Calculations on TiAu2 (space group I4/mmm) (+1.6% biaxial strain in the (001) plane, other dimensions held) with GGA-PBE yield a magnetic moment per atom of 0.11 Bohr magnetons per atom. In the lab, Li3N (P6/mmm) shows a band gap of 2.2 eV (300 K). With GW (G0W0@PBE), we obtain for α-Li3N a calculated E_g of 1.78 eV. With WC, we obtain for a freestanding sheet of SnO an electron affinity of 2.30 eV. Calculations on MgZn3O4 (space group Pmm2, No. 25) (ε_biax = -3% in the (001) plane) with rigid-ion Morse (force field) yield a strain energy of 5.867 meV per atom and an average in-plane stress (tensile positive) of -2.857 GPa. With GGA-PBE, we obtain for Mg2AuIn (space group Pmm2, No. 25) a cell volume per atom of 21.1 Å³ per atom. With r2SCAN+D3(BJ), we obtain for Ti2SeTe3 (space group P2_1/m, No. 11) a calculated E_g of 0.00 eV. Calculations on Cs2NaLaCl6 (space group P4/mmm, No. 123) (at p = 4 GPa) with GGA-PBEsol yield an electron effective mass m* of 1.24 m_0. With GGA-PBEsol, we obtain for Si2CO6 (space group C222) a theoretical density of 2.600 g/cm3, a mean nearest-neighbour distance of 1.482 Å, a lattice parameter along the a axis of 4.900 Å, a b-axis lattice constant of 8.133 Å, a lattice parameter c of 5.261 Å and a mean C-site bond distance (CN = 4) of 1.377 Å. Calculations on PdCuIn4 (space group I422, No. 97) with GGA-PBE (remark: doubtful: the k-mesh, or the interpolation on it, may be too coarse) yield a density of states within about 0.2 eV of the Fermi energy of 0.384 states/eV per atom. With MACE-MPA-0 (machine-learned potential), we obtain for FePd (space group Pm-3m, No. 221) (remark: not the ground state) an E − E(CuPt-type) of 48.37 meV per atom. With GLLB-SC, we obtain for SnZnS2 (space group P-6m2, No. 187) (at p = 1.5 GPa) an electron effective mass m* of 0.57 m_0. With GGA-PBE, we obtain for Zn2SeTe (space group P3m1) a lattice parameter along the a axis of 4.208 Å, a lattice parameter c of 6.912 Å, a theoretical density of 5.285 g/cm3 and a mean nearest-neighbour distance of 2.533 Å. In experiments on MoP (P-6m2), the density is 7.34 g/cm³. Calculations on MoP (space group P6_3/mmc, No. 194) (relaxed from the NiAs structure type) with GGA-PBEsol yield a theoretical density of 7.454 g/cm3, a mean nearest-neighbour distance of 2.441 Å, a lattice parameter along the a axis of 3.194 Å, a lattice parameter c of 6.400 Å and a minimum nearest-neighbour distance for Mo of 2.441 Å. Calculations on rutile NbO2 (space group P42/mnm) with BLYP yield a density of states within about 0.2 eV of the Fermi energy of 0.567 states/eV per atom. Calculations on MgCdTe2 (space group P3m1, No. 156) with LDA yield a calculated E_g of 1.44 eV. Calculations on PtPdSi2 (space group P2_1/m, No. 11) with GGA-PBE yield a density of states within about 0.2 eV of the Fermi energy of 0.267 states/eV per atom. With optB88-vdW, we obtain for RuCoGeAl (space group P4mm, No. 99) a magnetic moment per atom of 0.08 Bohr magnetons per atom. Calculations on SiGeO4 (space group P-42_1m, No. 113) with GGA-PBE yield a static dielectric constant κ of 13.8. Calculations on MoSTe (space group P6_3mc, No. 186) with r2SCAN+D3(BJ)-ATM+SOC yield a cell volume per atom of 21.4 Å³ per atom. With PBE+U, we obtain for Na3VS2O9 (space group P2_1/m, No. 11) a highest spin magnetic moment among all atomic sites of 1.910 μ_B. With rev-vdW-DF2, we obtain for Pb5C3Ge2 (space group P3m1, No. 156) a calculated E_g of 0.00 eV. Calculations on SnSi7C8 (space group R3m, No. 160) with GGA-PBEsol yield a lattice parameter along the a axis of 3.142 Å, a lattice parameter c of 61.82 Å, a theoretical density of 3.879 g/cm3, a mean nearest-neighbour distance of 1.893 Å, a smallest first-neighbour distance of silicon of 1.840 Å and a maximum first-shell bond length around silicon of 1.917 Å. With HSEsol, we obtain for PbTiO3 (space group P4mm, No. 99) (ε_biax = +3.6% in the (001) plane) (remark: doubtful: the k-points may have missed a band edge, or a crossing of bands) a calculated E_g of 2.73 eV. Calculations on TiMoN2 (space group P4/mmm, No. 123) with PET-OMAD-S (machine-learned potential) yield a ΔH_f of -1.10 eV per atom. With LDA, we obtain for In3PAsSb (space group Imm2) a ΔH_f of -0.13 eV per atom. Measurements on Nb (Im-3m) find a volume of 18.07 Å³/atom (diffraction). Calculations on Nb (space group Im-3m, No. 229) with LDA yield a cell volume per atom of 17.2 Å³ per atom. With RPBE, we obtain for TaWC2 (space group R-3m, No. 166) a density of states within about 0.4 eV of the Fermi energy of 0.404 states/eV per atom. With GGA-PBE, we obtain for ZrSiC2 (space group P6_3mc, No. 186) a cell volume per atom of 13.4 Å³ per atom. Calculations on KAgO (space group I4/mmm, No. 139) with LDA yield an electron effective mass m* of 0.55 m_0. With GGA-PBEsol, we obtain for PtNiGeSi (space group P2_1/m, No. 11) (lattice fixed to that of PtPdGeSi) a mean nearest-neighbour distance of 2.410 Å and a mean Ni-site bond distance (CN = 10) of 2.689 Å. With r²SCAN, we obtain for Na4Mg2SeS3 (space group P1) a ΔH_f of -1.32 eV per atom. Calculations on a freestanding sheet of InSbSe2Te (lattice fixed to that of BiSbSe2Te) with optB86b-vdW yield a calculated E_g of 0.66 eV.